Simulation summary

1. cubic Ag3Ti (Pm-3m): SevenNet-0 (machine-learned potential) bulk modulus 91 GPa
2. ErS (Fm-3m): DFT (PBE) (remark: not the ground state) bulk modulus 68 GPa [measured: bulk modulus 101.5 GPa (isothermal, static compression)]
3. cubic ordered Hf0.25Zr0.75C (Pm-3m): DFT (PBEsol) bulk modulus 241 GPa
4. AlSb (aluminum antimonide): DFT-LDA bulk modulus 56 GPa [measured: bulk modulus 59 GPa (zincblende)]
5. tetragonal Mn2Pt2Co3 (I4/mmm): PET-OMat-S (machine-learned potential) bulk modulus 189 GPa
6. tetragonal ZnMg5S6 (P4/mmm): MACE-MPA-0 (machine-learned potential) bulk modulus 72 GPa
7. B2 FeCo (Pm-3m): EAM (force field) bulk modulus 188 GPa [measured: bulk modulus 188 GPa (300 K)]
8. rock-salt silver chloride: MS2 bulk modulus 50 GPa [measured: bulk modulus 44.1 GPa]
9. monoclinic InScO2Se (P2/m): MACE-MPA-0 (machine-learned potential) bulk modulus 75 GPa
10. CuGaSTe (Aem2): PET-MAD-S 1.6 (machine-learned potential) bulk modulus 61 GPa
11. rhombohedral GaInNAs (R3m): DFT (PBE) bulk modulus 63 GPa
12. cubic NiRuSi (F-43m): r2SCAN meta-GGA bulk modulus 208 GPa
13. beta-cobalt aluminide: PET-OMat-S (machine-learned potential) bulk modulus 176 GPa [measured: bulk modulus 162 GPa]
14. cubic ZrSrBaGeO6 (F-43m): MACE-MPA-0 (machine-learned potential) bulk modulus 153 GPa
15. tetragonal PbCdTi2 (I4/mmm): PET-OMAD-S (machine-learned potential) bulk modulus 96 GPa
16. rhombohedral La2CF (R-3m): SevenNet-l3i5 (machine-learned potential) bulk modulus 74 GPa
17. Ca3In3CdPb (R-3m): MACE-MPA-0 (machine-learned potential) bulk modulus 29 GPa
18. hexagonal ordered W0.75Mo0.25Se2 (P-6m2): rVV10 bulk modulus 51 GPa
19. rock-salt VN (Fm-3m): DFT (PBE) bulk modulus 318 GPa [measured: VN (Fm-3m): bulk modulus 267.7 GPa (film, from elastic constants measured by line-focus acoustic microscopy)]
20. Ni3Au5 (P4mm): EAM (force field) bulk modulus 150 GPa
21. rhombohedral Co3IrGeSi3 (R3): SevenNet-l3i5 (machine-learned potential) bulk modulus 162 GPa
22. Co2PtNi2 (R3m): EAM (force field) bulk modulus 179 GPa
23. trigonal B2AlAsSb2 (P3m1): PET-OMat-S (machine-learned potential) bulk modulus 83 GPa
24. trigonal Ni4AgCo5 (P3m1): PET-OMat-S (machine-learned potential) bulk modulus 179 GPa